First-principles data

Calculations on antifluorite sodium selenide with PBEsol+SOC yield a me* of 0.23 m_0. With Stillinger-Weber (force field), we obtain for trigonal Cd2SSe (P3m1) a volume per atom of 26.2 Å³ per atom. Calculations on cubic boron nitride with PBE yield a volume per atom of 6.0 Å³ per atom. In experiments on BN (F-43m), the volume is 5.91 Å³/atom (diffraction). Calculations on aluminum nitride ((0001)-plane biaxial strain: +2.4%, cell clamped out of plane) with PBEsol yield a strain energy per atom of 17.52 meV per atom and an average in-plane stress (tensile positive) of 11.17 GPa. With PET-OMAD-S (machine-learned potential), we obtain for orthorhombic SnSi3O8 (Immm) a volume per atom of 8.9 Å³ per atom. With PBEsol, we obtain for rhombohedral Y2ScInN4 (R-3m) a static relative permittivity of 52.1. Calculations on 2H-SnS2 (P-3m1) (at 0.5 GPa) with PBE+D3(BJ) yield a B0 of 41 GPa. Experiment gives SnS2 (P-3m1) at ambient pressure a bulk modulus of 27.9 GPa. With r2SCAN, we obtain for rock salt indium monotelluride (ε_biax = -2% in the (111) plane) a DOS within ~0.2 eV of EF of 0.454 states/eV per atom, a mean magnitude of the group velocity on the Fermi surface of 9.868 10⁵ m/s and an average in-plane stress (tensile positive) of -1.399 GPa. With PBEsol, we obtain for layered LiCoO2 (R-3m) (remark: doubtful) an average high-frequency dielectric constant of 8.864, a directionally averaged lattice thermal conductivity κL at room temperature of 29.04 W/(m K), a κL perpendicular to c at room temperature of 39.78 W/(m K), a κL,c(300 K) of 7.561 W/(m K), an average κL at room temperature (isotopically pure) of 29.55 W/(m K) and a direction-averaged n(0) of 2.977. When it is measured, the thermal conductivity is 4 W/(m K) (polycrystal, 280 K, steady-state). With r2SCAN, we obtain for zinc blende boron phosphide (F-43m) (under an applied pressure of 10 GPa) a hole effective mass mh* harmonically averaged over directions of 0.259 m_0. With PBEsol on HSE06 bands with spin–orbit coupling, we obtain for GaBP2 (R3m) (+1.8% shear strain between [0001] and [1-100]) an isotropically averaged electron mobility μe at room temperature of 611.2 cm²/Vs and a μh (300 K, directional average) of 523.0 cm²/Vs. Calculations on cubic Au4BiPb (F-43m) with PBE (remark: doubtful: it includes the strain energy of another functional's geometry) yield an E_f of -0.07 eV atom⁻¹. Calculations on NaNCO (R3m) (+2% biaxial strain in the (0001) plane) with optB88-vdW yield a hole effective mass mh* harmonically averaged over directions of 2.472 m_0. Calculations on orthorhombic SiSn (Imm2) with PBEsol yield a shear modulus (VRH average) of 27.58 GPa, a polycrystalline Young's modulus (Hill) of 71.12 GPa, an isotropic Poisson ratio (VRH) of 0.289, an empirical-model Hv of 4.164 GPa, a longitudinal acoustic velocity (polycrystalline average) of 4.651 km s⁻¹ and a transverse sound velocity vt of the polycrystalline aggregate of 2.532 km s⁻¹. With revTPSS, we obtain for cubic ZnAgSb (F-43m) a volume per atom of 21.1 Å³ per atom. With PBEsol, we obtain for B2 PdCu (Pm-3m) (+1% uniaxial strain along [110]) a min. optical phonon freq. at Γ (imag. as negative) of 218.5 cm^-1, a λe-ph of 0.116 and an electronic mean free path at room temperature of 27.21 nm. With r2SCAN, we obtain for tetragonal Ti2MoCN2 (I4/mmm) a C33 of 601.9 GPa, a C44 of 146.5 GPa, an unscreened plasma energy averaged over polarisation directions of 6.376 eV, a ħω_p,ab of 7.647 eV, an ωp ∥ c of 2.231 eV and a ρ × λ (directional average) of 7.898 10⁻¹⁶ Ω m². With r2SCAN+SOC, we obtain for hexagonal close-packed lanthanum (under an applied pressure of 2 GPa) a DOS within ~0.2 eV of EF of 1.659 states/eV per atom. Calculations on cubic Na4BrF3 (Pm-3m) with PBEsol yield a shear modulus (VRH average) of 20.35 GPa, a polycrystalline Young's modulus (Hill) of 50.76 GPa, a maximum phonon frequency at Γ (simulation cell) of 359.1 cm^-1, an isotropic Poisson ratio (VRH) of 0.247, a longitudinal acoustic velocity (polycrystalline average) of 4.648 km s⁻¹ and a transverse sound velocity vt of the polycrystalline aggregate of 2.694 km s⁻¹. Calculations on trigonal Pd2CuAu (P3m1) with PET-OMat-S (machine-learned potential) yield a shear modulus (VRH average) of 42.42 GPa, a polycrystalline Young's modulus (Hill) of 116.4 GPa, a C11 of 209.9 GPa, a C12 of 133.8 GPa, a C13 of 108.7 GPa and a C33 of 237.2 GPa. Calculations on AlB2-type zirconium diboride (ε_biax = -0.8% in the (11-20) plane) with PBE yield a volume per atom of 10.1 Å³ per atom. Experimentally, unstrained ZrB2 (P6/mmm) has a volume of 10.18 Å³/atom (diffraction). Calculations on rhombohedral BeZnSe2 (R3m) (ε_biax = +1% in the (0001) plane) with PBEsol yield a min. optical phonon freq. at Γ (imag. as negative) of 73.01 cm^-1, a directionally averaged lattice thermal conductivity κL at room temperature of 21.46 W/(m K), a κL perpendicular to c at room temperature of 23.03 W/(m K), a κL,c(300 K) of 18.32 W/(m K) and an average κL at room temperature (isotopically pure) of 23.53 W/(m K). Calculations on trigonal HfW3Al2C2 (P3m1) with revPBE yield an E_f of -0.21 eV atom⁻¹. Calculations on tetragonal SiS2 (I-42d) (-4.5% biaxial strain in the (001) plane) with PET-OMat-S (machine-learned potential) yield a volume per atom of 22.3 Å³ per atom. Measurements on unstrained SiS2 (I-42d) find a volume of 21.34 Å³/atom (diffraction). With rigid-ion Morse (force field), we obtain for cuprite cuprous oxide a volume per atom of 13.0 Å³ per atom. As measured, Cu2O (Pn-3m) has a volume of 12.97 Å³/atom (diffraction). Calculations on Zn4Te3O (P-43m) with PET-OMat-S (machine-learned potential) yield a ΔE_mix vs. F-43m ZnTe and F-43m ZnO of 172.3 meV per atom. With r2SCAN, we obtain for cubic TaWMoIr (F-43m) a computed band gap of 0.00 eV. With PET-OMAD-S (machine-learned potential), we obtain for Na2MoO4 (Fd-3m) a volume per atom of 13.5 Å³ per atom. When it is measured, the volume is 13.50 Å³/atom (298 K, diffraction). With PBEsol, we obtain for merenskyite (palladium ditelluride) (ε_biax = +1.6% in the (0001) plane) a volume per atom of 24.2 Å³ per atom. Experimentally, unstrained PdTe2 (P-3m1) has a volume of 23.90 Å³/atom (113 K, diffraction). With PBEsol, we obtain for cubic Ta3Nb (Fm-3m) a DOS within ~0.4 eV of EF of 1.303 states/eV per atom, a shear modulus (VRH average) of 62.84 GPa, a polycrystalline Young's modulus (Hill) of 170.9 GPa, a maximum phonon frequency at Γ (simulation cell) of 190.5 cm^-1, a mixing enthalpy (reference states: Nb and Ta, both in space group Im-3m) of -0.170 meV per atom and an isotropic Poisson ratio (VRH) of 0.360. With PBEsol, we obtain for hexagonal YAuSn (P6_3mc) (using the YAuGe cell parameters) (remark: doubtful) a ρph(300 K) in the ab plane of 31.44 μΩ·cm, a c-axis ρe-ph at room temperature of 90.19 μΩ·cm, a λe-ph of 0.380 and an electronic mean free path at room temperature of 72.10 nm. Calculations on rutile-type iridium oxide (ε_biax = +2.4% in the (001) plane) with r2SCAN yield a DOS within ~0.2 eV of EF of 0.510 states/eV per atom, a strain energy per atom of 17.36 meV per atom and an average in-plane stress (tensile positive) of 10.45 GPa.